DFT (r2SCAN) gives L12 Fe3Pd (111) [Pm-3m, cubic] (6.5 Å thick) (remark: doubtful: it includes the strain energy of another functional's geometry) an E_surf of 2.0 J/m2.

DFT (LDA) predicts that a two-dimensional crystal of Bi1 Sb5 Te9 [Cm, monoclinic] (1L nanosheet) has an electron affinity (EA) of 4.6 eV.

hybrid DFT (HSE06) predicts that a (110) film of CaTe (about 9 Å thick, with Mg for the outermost Ca) has an E_vac − E_VBM of 5.6 eV.

DFT-PBEsol gives the V_Ge⁰ defect (next to 5 Ge, 3 Hf and 2 Ta) in Ge6 Hf1 Ta2 [C222, orthorhombic] (36-atom simulation cell) an average nearest-neighbor outward relaxation at the defect site of -0.043 Å and a largest host-atom relaxation distance of 0.187 Å.

DFT (LDA) predicts that alpha-germanium(II) sulfide has a reciprocal of the direction-averaged inverse hole effective mass of 0.416 m_e. In the lab, it shows a hole mass of 1.59 m_e (orthorhombic layered, along b, 77 K, ARPES).

DFT-PBE gives the Cd_In defect in bcc indium metal (substituted fraction x = 1/32) (remark: doubtful: it includes the strain energy of another functional's geometry) an energy of substitution of 0.0 eV.

DFT-PBEsol predicts that the (001) surface of CsSrBr3 [Pnma] (4.0 Å film) has an E_vac − E_VBM of 6.1 eV.

GW (G₀W₀@PBE) gives ordered W0.75Mo0.25Se1.5Te0.5 [Pm, monoclinic] a theoretical E_g of 1.1 eV.

DFT-PBEsol gives Ni3 Sb2 Sn2 (001) [C2/m, monoclinic] (15.1 Å thick) (remark: doubtful: it includes the strain energy of another functional's geometry) an E_surf of 0.8 J/m2.

r2SCAN+rVV10 gives C1 Pb3 Si2 [I-4m2, tetragonal] a ΔE_f of 0.9 eV per atom.

DFT-PBE gives ordered In0.75Ga0.25Sb [P-43m, cubic] an incompressibility of 38 GPa.

DFT (LDA) gives the Cd_Al defect in alpha-aluminium trifluoride (substituted fraction x = 1/8) a total spin magnetic moment of the cell of 1 Bohr magnetons and a maximum site-projected spin moment of 0.193 Bohr magnetons.